Calculated properties

## O5TiW [Pmm2], +0.8% uniaxial strain along [010]
r²SCAN results
calculated direct band gap: 0.817 eV

## AgCuNi4Sn2 [Pm]
GGA-PBE results
enthalpy of formation: 0.0 eV/atom

## Bi2O8SbTa [Cm], +0.75% biaxial strain in the (010) plane
GGA-PBEsol results
effective mass of electrons: 1.02 m_0

## Ca6PAs3 [R-3m]
PET-MAD-S 1.6 (machine-learned potential) results
G_Hill: 19.59 GPa
VRH-averaged elastic modulus E: 50.60 GPa
elastic constant C11: 62.68 GPa
elastic constant C12: 27.33 GPa
elastic constant C13: 28.48 GPa
elastic constant C33: 70.96 GPa

## InSbSeTe2, two-dimensional structure
PBE+D3(BJ) results
remark: without LO-TO splitting
maximum zone-center phonon frequency (no LO-TO splitting): 186 1/cm

## O7Sc2Sn2 [Fd-3m]
GGA-PBEsol results
calculated band gap Eg: 2.8 eV

## SbScSnTe4, two-dimensional structure
HSE03 results
calculated band gap Eg: 0.8 eV

## Ge2MgO5Zr [P3m1], +0.75% biaxial strain in the (0001) plane
r2SCAN+rVV10 results
remark: doubtful
effective mass of electrons: 0.68 m_0

## As2MgMn [R3m]
LDA results
N(E) within ~0.2 eV of EF: 0.560 states/eV per atom
Fermi velocity averaged over the Fermi surface: 3.729 10⁵ m/s
spin polarisation near the Fermi level: 12.80 %
highest spin moment of any atom: 2.414 μB

## Ga2AlN3 [Immm], -2% uniaxial strain along [100]
HSE06@PBE results
calculated band gap Eg: 2.4 eV
observed: Ga2AlN3 (alloy, P63mc): band gap = 4.09 eV (film, photoluminescence peak)

## GeSi [P-6m2], +1% uniaxial strain along [11-20]
PET-OMat-S (machine-learned potential) results
energy relative to the unstrained structure: 0.799 meV per atom
uniaxial stress σ (positive in tension): 1.221 GPa

## MgO2Zn [P-1]
WC results
remark: doubtful: it includes the strain energy of another functional's geometry
ΔE relative to the C2/m configuration: 0.839 meV per atom

## Sr2ScTaO6 [C2/c], +1% biaxial strain in the (001) plane
r2SCAN+D3(BJ) results
atomic volume: 13 Å³/atom

## Ge2N4Zr [R3m], -1.5% uniaxial strain along [0001]
WC results
remark: doubtful
reciprocal of the direction-averaged inverse hole effective mass: 1.096 m_0

## Al3GaN4 [P3m1]
GGA-PBEsol results
lowest optical phonon frequency at Γ (imaginary shown as negative): 129.7 1/cm
orientationally averaged electronic relative permittivity εr,∞: 4.838
directionally averaged long-wavelength refractive index: 2.200
ne − no: 0.045

## CsVBr3 [P63/mmc]
r²SCAN results
remark: not the ground state; without LO-TO splitting
maximum zone-center phonon frequency (no LO-TO splitting): 272 1/cm